compound  symmetry  system  functional  remark  atomic volume [Å^3/atom]  experimental value
Al2ZnGeO6  P-6m2  -  r2SCAN meta-GGA  -  10  -
MnCsCl3  R-3m  uniaxially strained by +3% along [1-100]  PET-OMat-S (machine-learned potential)  not the ground state  30  unstrained MnCsCl3 (R-3m): volume 27.94 Å³/atom (diffraction)
perovskite MgGeO3  Pnma  +1.5% uniaxial strain along [001]  DFT (PBEsol)  -  9  unstrained MgGeO3 (C2/c): volume 10.88 Å³/atom (293 K, diffraction)
Mo4S7Se  P3m1  -0.5% biaxial strain in the (0001) plane  MACE-MPA-0+D3(BJ) (machine-learned potential)  -  18  -
Pb2ZrTiO6  Amm2  -2% uniaxial strain along [010]  DFT (PBE)  -  15  -
AlCo  R-3m  C2/m ordering  DFT (PBE)  -  12  -
LaSc3O6  R3  -  RPBE  -  13  -
GaMg2AgSe4  Pmn21  -  CHGNet 0.3.0 (machine-learned potential)  -  26  -
IrRu3O8  C2/m  under biaxial strain of -1.5% in the (001) plane  DFT (PBEsol)  -  10  -
Ga4Sb3As  Cm  under biaxial strain of +2% in the (001) plane  DFT (PBE)  -  29  -
PbTaCSn  P3m1  -  r²SCAN+rVV10  -  21  -
TeO3  R-3c  at 15 GPa  r²SCAN+rVV10  -  10  TeO3 (R-3c) at ambient pressure: volume 11.27 Å³/atom (diffraction)
TiVO4  I-4m2  -  DFT (PBE)  -  11  -
SnTi2Ba3O9  Cmm2  uniaxially strained by +2.4% along [010]  RPBE  -  15  -
AgBr  F-43m  -  DFT (PBEsol)  -  29  AgBr (Fm-3m): volume 24.04 Å³/atom (diffraction)
PtHfSe4  P2/m  under biaxial strain of -1.5% in the (100) plane  PBE+D3(BJ)  -  22  -
SnSrS3  Pnma  -  DFT (PBE)  -  24  -
Cd6S3SeTe2  P3m1  -  DFT-LDA  -  27  -
Al5BN6  R3  uniaxially strained by +2.4% along [0001]  PET-MAD-S 1.6+D3(BJ) (machine-learned potential)  -  10  -
polar orthorhombic ZrO2  -  uniaxially strained by +1.2% along [100]  DFT (PBEsol)  -  11  unstrained ZrO2 (Pca21): volume 11.28 Å³/atom (diffraction)
rock-salt ZrN  Fm-3m  -  r2SCAN meta-GGA  -  12  volume 11.99 Å³/atom (diffraction)
GeSn3  C2/m  pressure: 2 GPa  MACE-MPA-0 (machine-learned potential)  -  31  -
Hg2SSe  P3m1  under biaxial strain of +1.2% in the (0001) plane  PBE+D3(BJ)  -  28  -
Mo3Nb2HfN6  P3m1  uniaxially strained by -1.5% along [1-100]  DFT (PBEsol)  -  10  -
rock-salt LaS  Fm-3m  -  DFT-LDA  -  24  volume 25.08 Å³/atom (diffraction)
SiGe  R-3m  uniaxially strained by +2% along [11-20]  GFN1-xTB (tight binding)  -  23  -
HfSSe  R3m  uniaxially strained by +2.4% along [1-100]  PBE+D3(BJ)  -  23  -
Ge2SbBiTe5  P3m1  -  DFT-LDA  -  29  -
AsMn2SbO6  R3m  under biaxial strain of -3% in the (0001) plane  DFT (PBE)  -  13  -
SnGe  R-3m  under biaxial strain of +3% in the (0001) plane  DFT (PBEsol)  -  30  -
VCaAsO6  Cm  under biaxial strain of -1% in the (001) plane  DFT (PBEsol)  -  14  -
PdFePtNi9  P4mm  -  DFT (PBE)  -  12  -